DFT results

When MgGeO3 (space group #155) is calculated with HSE06@PBE, the calculated largest gap near EF is 4.457 eV and the calculated E_LUMO − E_HOMO is 4.457 eV. Measurements on MgGeO3 (Pbca) find an optical gap of 5.68 eV (polycrystal, 295 K, diffuse reflectance).

When I_{Te} (site 2 of 5) in In7Te10 (indium telluride) (space group #155) (1 out of 20) is calculated with PBE+D3 (remark: doubtful: it includes the strain energy of another functional's geometry), the substitutional energy is -0.3 eV.

We ran HSE06@PBE on the (001) surface plane of KNaTe (potassium sodium telluride) (space group #62) (slab thickness = 18.7 Å) and found that its ionisation energy is 4.1 eV.

We ran DFT (LDA) on HfZr2N3 (hafnium zirconium nitride) (space group #164) and found that its density of electronic states g(E) within roughly 0.4 eV on either side of the Fermi level is 0.309 states/eV per atom.